Simulation summary

* CoNiGe2 (cobalt nickel germanide) (P4/mmm): r2SCAN meta-GGA intraband plasma frequency ω_p (E ∥ c) 6.026 eV, bulk resistivity × MFP, directional mean 10.06 10⁻¹⁶ Ω m², basal-plane ρλ 10.00 10⁻¹⁶ Ω m², ρλ product along [001] 10.18 10⁻¹⁶ Ω m²
* Au: MS2 mean atomic volume 16.9 Å³/atom [measured: volume 16.88 Å³/atom (293 K, diffraction)]
* hcp Re (P6_3/mmc), ε_biax = -2.4% in the (0001) plane: r2SCAN meta-GGA electronic DOS in a window of about ±0.2 eV centered on the Fermi energy 0.698 states/eV per atom, mean magnitude of the group velocity on the Fermi surface 6.035 10⁵ m/s, E(ε) − E(0) 47.21 meV per atom, mean in-plane stress (negative in compression) -22.12 GPa
* TiRuAl2 (F-43m): DFT (PBEsol) hole eff. mass (directional harmonic avg.) 0.616 m₀, G_VRH 56.26 GPa, VRH Young's modulus 152.2 GPa, Hill-averaged Poisson ratio 0.353
* intermetallic Ta3V (Fm-3m): DFT (PBEsol) electronic DOS in a window of about ±0.4 eV centered on the Fermi energy 1.401 states/eV per atom, G_VRH 56.61 GPa, VRH Young's modulus 155.3 GPa, maximum zone-centre vibrational frequency of the computational cell 205.4 cm⁻¹, mixing energy relative to V and Ta in the Im-3m structure 48.72 meV per atom, Hill-averaged Poisson ratio 0.372
* MgO (magnesium oxide), under 12 GPa pressure: PET-OMat-S+D3(BJ) (machine-learned potential) mean atomic volume 8.7 Å³/atom [measured: MgO (Fm-3m) at ambient pressure: volume 9.34 Å³/atom (296 K, diffraction)]
* alpha-AlF3: DFT (PBEsol) (remark: without LO-TO splitting) maximum zone-center phonon frequency (no LO-TO splitting) 694 cm⁻¹
* wurtzite MgS: DFT (PBEsol) mass per unit volume 2.079 g/cm³, average nearest-neighbor distance ⟨d_NN⟩ 2.444 Å, a 4.025 Å, cell parameter along the c axis 6.417 Å, mean bond length between the Mg site and its 4 nearest neighbours 2.446 Å [measured: MgS (cubic, Fm-3m): density 2.68 g/cm³ (theoretical density)]
* fcc Ca (Fm-3m): r2SCAN meta-GGA mean atomic volume 43.2 Å³/atom [measured: volume 43.34 Å³/atom (diffraction)]
* intermetallic Mo3Ag (Pm-3m): DFT (PBEsol) incompressibility 245 GPa
* CaAlSiH (P3m1), ε_biax = -3% in the (0001) plane: PBEsol+D3 mean atomic volume 16.0 Å³/atom
* cristobalite-type BAsO4, ε_biax = +0.5% in the (001) plane: HSE06 hybrid DFT calculated minimum vertical band gap 7.145 eV
* intermetallic LiPd2Sn (Fm-3m): DFT (PBEsol) mean atomic volume 15.3 Å³/atom [measured: volume 15.36 Å³/atom (diffraction)]
* zinc-blende GaAs (F-43m): DFT (PBEsol) a 5.663 Å, mass per unit volume 5.289 g/cm³, average nearest-neighbor distance ⟨d_NN⟩ 2.452 Å, Ga–neighbour distance averaged over the 4 closest atoms 2.452 Å [measured: a = 5.65 Å (300 K), density 5.32 g/cm³ (cubic, 298 K)]
* cubic BAs (F-43m), -1.5% biaxial strain in the (001) plane: GW (G0W0 from PBE) calculated minimum vertical band gap 3.999 eV [measured: unstrained BAs (zinc blende, F-43m): smallest direct gap 4.12 eV (300 K, spectroscopic ellipsometry)]
* AlN (aluminum nitride): DFT (PBEsol) softest optical mode frequency at q = 0 (negative if unstable) 233.4 cm⁻¹, κ_l,avg (300 K) 310.9 W/(m·K), in-plane (⊥ c) lattice thermal conductivity at room temperature 320.4 W/(m·K), c-axis κ_lat at room temperature 292.0 W/(m·K), direction-averaged lattice contribution to the thermal conductivity at room temperature with every element isotopically pure 311.3 W/(m·K) [measured: thermal conductivity 170 W/(m K) (packaging ceramic), thermal conductivity 170 W/(m K) (packaging material), thermal conductivity 180 W/(m K) (substrate ceramic)]
* Al, under 5 GPa pressure: DFT (PBEsol) incompressibility 104 GPa [measured: Al (Fm-3m) at ambient pressure: bulk modulus 70 GPa (typical value)]
* intermetallic PtRu2 (P-3m1): PW91+SOC calculated energy band gap 0.00 eV
* HfNbCN (I4_1md): DFT (PBEsol) mass per unit volume 10.93 g/cm³, average nearest-neighbor distance ⟨d_NN⟩ 2.211 Å, a 4.479 Å, cell parameter along the c axis 9.007 Å, mean bond length between the Hf site and its 6 nearest neighbours 2.240 Å
* intermetallic NbRuRhAl (P4mm): LDA (VWN) electronic DOS in a window of about ±0.2 eV centered on the Fermi energy 0.658 states/eV per atom, mean magnitude of the group velocity on the Fermi surface 4.045 10⁵ m/s
* ZnTe (zinc telluride), -3.6% biaxial strain parallel to (001), zero out-of-plane strain: HSE06 hybrid DFT calculated energy band gap 2.58 eV [measured: unstrained ZnTe (zinc blende, F-43m): band gap 2.25 eV]
* TiSiC2 (P3m1): DFT (PBE) mean atomic volume 11.9 Å³/atom
* ordered ScZn0.5Cd0.5 (Fm-3m): PET-OMAD-S (machine-learned potential) polycrystalline transverse sound velocity 2.430 km/s, θ_D^el 299.3 K
* alpha-CsCl (Pm-3m), at 3 GPa: DFT (PBEsol) Hill-averaged Poisson ratio 0.275, longitudinal sound speed in the polycrystalline material 3.506 km/s, polycrystalline transverse sound velocity 1.954 km/s, θ_D^el 208.6 K [measured: CsCl (CsCl structure, Pm-3m) at ambient pressure: transverse speed of sound 1.585 km/s (polycrystal, derived from elastic constants and density, VRH average), Debye temperature 168 K (from elastic constants, near 0 K); CsCl (CsCl type, Pm-3m) at ambient pressure: longitudinal speed of sound 2.809 km/s (298 K, Hill average from single-crystal constants, ultrasonic pulse); CsCl (Pm-3m) at ambient pressure: Poisson's ratio 0.27]
* GaP (gallium phosphide): DFT (PBEsol) longitudinal sound speed in the polycrystalline material 6.130 km/s, polycrystalline transverse sound velocity 3.587 km/s, θ_D^el 435.6 K [measured: longitudinal speed of sound 6.33 km/s, transverse speed of sound 3.75 km/s, Debye temperature 446 K (sphalerite)]
* AlYO3 (aluminum yttrium oxide) (P3m1): SCAN ΔE_f -3.36 eV/atom [measured: AlYO3 (perovskite, Pnma): formation enthalpy -1813.4 kJ/mol (298 K)]
* ordered AlSb0.75P0.25 (P-43m): DFT (PBE) mean atomic volume 27.6 Å³/atom
* BeHgS2 (beryllium mercury sulfide) (R3m), +2.4% [0001] uniaxial strain: LAK mean atomic volume 20.6 Å³/atom
* BN (F-43m), ε_biax = -1% in the (111) plane: RPBE conduction-band effective mass 0.39 m₀
* Ge2Si (I4_1/amd): LAK mean atomic volume 22.8 Å³/atom
* CaGa2 (R-3m), on the lattice of CaSi2: DFT (PBEsol) average nearest-neighbor distance ⟨d_NN⟩ 2.670 Å, mean bond length between the Ga site and its 3 nearest neighbours 2.517 Å
* TaTiGe2Si2 (F222): DFT (PBEsol) electronic DOS in a window of about ±0.2 eV centered on the Fermi energy 0.281 states/eV per atom, directionally averaged bare plasma frequency 4.237 eV, bulk resistivity × MFP, directional mean 20.07 10⁻¹⁶ Ω m²